| Compound | Space group | Case | Method | Result | expt. |
|---|---|---|---|---|---|
| Ga2GeTe4 | Pnma, #62 | - | r2SCAN+rVV10 | ΔEf -0.2 eV/atom | - |
| CaCo4P4Sr | P4/mmm, #123 | double counting: fixed, bands: pbesol, kelvin: 600 | PBEsol+DMFT at 600 K with a fixed double counting, paramagnetic | Eg (DMFT, paramagnetic) 0.0 eV; m*/m_DFT from DMFT 1.53; linear specific-heat coefficient γ (DMFT, per f.u.) 47.5 mJ/(mol K²); largest long-time local moment (z component, paramagnetic DMFT) 0.32 Bohr magnetons; maximum DMFT instantaneous local moment √⟨m_z²⟩ 1.39 Bohr magnetons | - |
| TaFe4Si | P63mc | - | r2SCAN | K0 205 GPa | - |
| As4BaPdTi2 | Cmcm, #63 | - | r2SCAN | density ρ 6.17 g/cm^3; E_hull (compound itself excluded from the hull) 150 meV atom⁻¹; atomization energy per atom 4.22 eV/atom; N(EF) 0.60 per eV per atom | - |
| O2Ti | C2, #5 | - | r2SCAN | mean atomic volume 14 Å^3/atom | O2Ti (P42/mnm): volume 10.41 Å³/atom (diffraction) |
| AlHfO6V | Cm, #8 | - | r2SCAN | ΔEf -3.1 eV/atom | - |
| Fe2PbRu3Y12(110) surface | Immm, #71 | - | r2SCAN | work function 3.2 eV | - |
| NiAs-type CrTe | - | - | r2SCAN+rVV10 | mean atomic volume 23 Å^3/atom | volume 21.31 Å³/atom (diffraction) |
| L12 Ni3Pt | - | double counting: fixed, bands: pbesol, kelvin: 600 | PBEsol+DMFT at 600 K with a fixed double counting | magnetic-ion contribution to the states at the poorer edge of the DMFT gap (0 if there is no gap or a wide band sets it) 0.00 % | - |
| GdO6Sc3 | P2_12_12_1, #19 | - | r2SCAN | theoretical energy band gap 4.0 eV | - |
| MnO6Tc2 | P-31m, #162 | - | r2SCAN | total magnetic moment per atom 0.0 μ_B/atom | - |
| ordered Hf0.5Ti0.5Mn | Fm-3m, #225 | double counting: fixed, bands: pbesol, kelvin: 600 | PBEsol+DMFT at 600 K with a fixed double counting | magnetic-ion contribution to the states at the poorer edge of the DMFT gap (0 if there is no gap or a wide band sets it) 0.00 % | - |